Measurements on C (P63/mmc) find a density of 3.52 g/cm³ (hexagonal diamond (lonsdaleite, 2H), theoretical density from lattice constants) and a cohesive energy of 717 kJ/mol (graphite, atomisation enthalpy). r2SCAN+rVV10 predicts that graphite (C) (space group P63/mmc) has a ρ_calc of 2.29 g/cm³, an energy above the lowest-energy combination of other phases of 0 meV per atom, a cohesive energy per atom of 7.71 eV per atom and a density of states at the Fermi level of 0.00 per eV per atom.

In the lab, Ca3SnO (Pm-3m) shows a thermal conductivity of 1.7 W/(m K) (polycrystal, doped, 290 K, four-contact measurement). HSE06 gives inverse perovskite Ca3SnO (temperature: 300) a κ_L along the highest-κ_L direction (BTE, HSE06, 300 K) of 6.25 W/(m K), a directionally averaged lattice thermal conductivity κ_L of the isotopically pure crystal at 300 K from the HSE06 phonon BTE of 6.39 W/(m K), a 4ph share of the total scattering rate of heat-carrying phonons at 300 K (HSE06 phonon BTE) of 10.2 %, a HSE06 BTE mean free path Λ_50 at 50% thermal conductivity accumulation at 300 K of 12.2 nm, an a-axis lattice thermal conductivity at 300 K (BTE, HSE06) of 6.25 W/(m K) and a lattice thermal conductivity κ_b at 300 K from HSE06 BTE calculations of 6.25 W/(m K).